Zr4Al2CN (space group P-3m1) (+2.4% biaxial strain in the (0001) plane) was studied in PET-OMAD-S (machine-learned potential), where its E_strained − E_unstrained equals 14.56 meV/atom and its average in-plane normal stress (+ tensile, − compressive) equals 5.661 GPa.
Within PET-MAD-S 1.6 (machine-learned potential), Pt6GeSi2 (space group P31m) (pressure: 8 GPa) is found to have a volume of 14.4 Å³ per atom.
WCu (space group P4/nmm) (biaxial ε∥ = +0.8%, (100) plane) was studied in DFT (PBEsol), where its volume equals 14.0 Å³ per atom.
Within DFT (PBE), Li3Pb (space group Fm-3m) is found to have a DOS within ~0.2 eV of EF of 0.314 states/eV per atom, an average electron speed at the Fermi level of 8.695 10⁵ m/s, an isotropic shear modulus μ (Hill approximation) of 17.25 GPa, a modulus of elasticity (Hill average) of 42.03 GPa, an elastic stiffness coefficient c11 of 34.02 GPa and an elastic stiffness coefficient c12 of 20.23 GPa.
Within DFT (PBEsol), Ca2SrTi3O9 (space group Amm2) (-4.5% strain along [100], no Poisson relaxation) is found to have a harmonic average of the effective mass of holes over crystal directions of 1.205 m_e, an E_strained − E_unstrained of 28.22 meV/atom and an axial stress under uniaxial loading (tensile positive) of -17.55 GPa.
cadmium(II) sulfide (CdS) (space group P-6m2) was studied in rSCAN (remark: doubtful: it includes the strain energy of another functional's geometry), where its energy relative to zinc blende equals 312.8 meV/atom.
Within DFT (r2SCAN), ordered PbHf0.5Ti0.5O3 (space group I4mm) (pressure: 7.5 GPa) is found to have a volume of 12.7 Å³ per atom.
ordered SrHf0.5Zr0.5O3 (space group P4/mbm) was studied in DFT (PBEsol) (remark: doubtful), where its harmonic average of the effective mass of holes over crystal directions equals 2.463 m_e.
Within DFT (PBEsol), Al3P2As (space group P3m1) (uniaxial strain ∥ [0001]: -1%) is found to have an E_strained − E_unstrained of 0.998 meV/atom and an axial stress under uniaxial loading (tensile positive) of -1.464 GPa.
Within PBE+U, Ca2MnSn2O7 (space group P-42_1m) is found to have an a of 8.691 Å and a unit-cell parameter c of 5.553 Å.
Within DFT (PBE), TiSiC2 (space group P3m1) (+2.4% biaxial strain in the (0001) plane) is found to have a minimum optical phonon frequency ω_min at the Γ point (imaginary modes negative) of 59.43 cm-1, an average electronic part of the relative permittivity of 12.62 and a n_avg (long-wavelength limit, mean over directions) of 3.553.
Within r²SCAN+D3(BJ), ordered Na2S0.5Se0.5 (space group P4/mmm) (biaxial ε∥ = -2%, (001) plane) is found to have a volume of 23.2 Å³ per atom.
Experimentally, Cs2TeCl6 (Fm-3m) at ambient pressure has a volume of 31.65 Å³/atom (diffraction). Within MACE-MPA-0 (machine-learned potential), vacancy-ordered double perovskite cesium hexachlorotellurate (pressure: 1 GPa) is found to have a volume of 32.4 Å³ per atom.
As measured, SiC (cubic, F-43m) has a smallest direct gap of 6.0 eV (300 K). 2H-SiC (space group P63mc) (started as wurtzite) was studied in GFN1-xTB (tight binding), where its theoretical Eg^dir equals 4.221 eV.
Within PBE+D3(BJ), WMo4S10 (space group Cm) (+3% biaxial strain in the (100) plane) is found to have a longest center-to-vertex distance in the Mo coordination polyhedron of 2.423 Å and a strain component in the direction normal to (100) of -1.086 %.
In the lab, unstrained ZrSiO4 (I41/a) shows a = 4.776, c = 10.62 Å (diffraction). In the lab, unstrained ZrSiO4 (reidite, scheelite type, I41/a) shows a density of 5.16 g/cm³. Within DFT (PBE), reidite (ZrSiO4) (space group I41/a) (-1% biaxial strain in the (001) plane) is found to have an a of 4.724 Å, a unit-cell parameter c of 10.72 Å, a theoretical density of 5.088 g/cm3, an average nearest-neighbor distance of 1.739 Å, a minimum first-shell coordination distance d_min of O of 1.660 Å and a longest center-to-vertex distance in the O coordination polyhedron of 1.660 Å.